Simulation summary

TaF (P-1, No. 2); r²SCAN; cell volume per atom: 17 A^3/atom
Ba2Mn2O5 (C2); r²SCAN; cell volume per atom: 14 A^3/atom
Gd2SnO5 (Cm); r2SCAN+rVV10; cell volume per atom: 14 A^3/atom
YBiIrSe5 (Pm); r2SCAN+rVV10; cell volume per atom: 26 A^3/atom
GdAlO2 (P-3); r²SCAN; cell volume per atom: 13 A^3/atom
ZnTeO3 (R-3, No. 148); r2SCAN+rVV10; cell volume per atom: 15 A^3/atom; vs measured: ZnTeO3 (Pbca): volume 14.46 Å³/atom (diffraction)
HfNiAs2 (R-3m, No. 166); r2SCAN+rVV10; cell volume per atom: 17 A^3/atom
Mg7B (I4/mmm, No. 139); r²SCAN; cell volume per atom: 21 A^3/atom
TaFeSi (Pnma, No. 62), no spin; r²SCAN; cell volume per atom: 13 A^3/atom
InVO3 (P-1); r2SCAN+U; cell volume per atom: 12 A^3/atom
YFe8Al4 (I4/mmm, No. 139); r²SCAN; cell volume per atom: 14 A^3/atom
HfNbMn4Al2 (P4/mmm, No. 123); r²SCAN; cell volume per atom: 15 A^3/atom
Y2MoN3 (C2/m, No. 12); r²SCAN; cell volume per atom: 14 A^3/atom
Mo3Cr (Pm-3n, No. 223); r²SCAN; cell volume per atom: 15 A^3/atom
Fe2SiO4 (I-42d, No. 122); r2SCAN+U; cell volume per atom: 12 A^3/atom; vs measured: Fe2SiO4 (Pnma): volume 10.97 Å³/atom (293 K, diffraction)
PtGaAl (F-43m, No. 216); r²SCAN; cell volume per atom: 17 A^3/atom
MnSi2Bi (P4/nmm, No. 129); r2SCAN+rVV10; cell volume per atom: 18 A^3/atom
Li4TeO5 (I4/m, No. 87); r²SCAN; cell volume per atom: 9 A^3/atom; vs measured: Li4TeO5 (P-1): volume 9.12 Å³/atom (diffraction)
Si3B22C4 (P1, No. 1); r²SCAN; cell volume per atom: 8 A^3/atom
Y5N4 (C2/m, No. 12); r²SCAN; cell volume per atom: 17 A^3/atom
NiB (Pmma, No. 51); r²SCAN; cell volume per atom: 8 A^3/atom; vs measured: NiB (Cmcm): volume 8.02 Å³/atom (diffraction)
CrZr2AsSe4 (P3m1, No. 156); r2SCAN+rVV10; cell volume per atom: 23 A^3/atom
ScRhCu2 (P3, No. 143); r²SCAN; cell volume per atom: 14 A^3/atom
As2Te3 (P21/c, No. 14); r2SCAN+rVV10; cell volume per atom: 31 A^3/atom; vs measured: As2Te3 (C2/m): volume 28.25 Å³/atom (diffraction)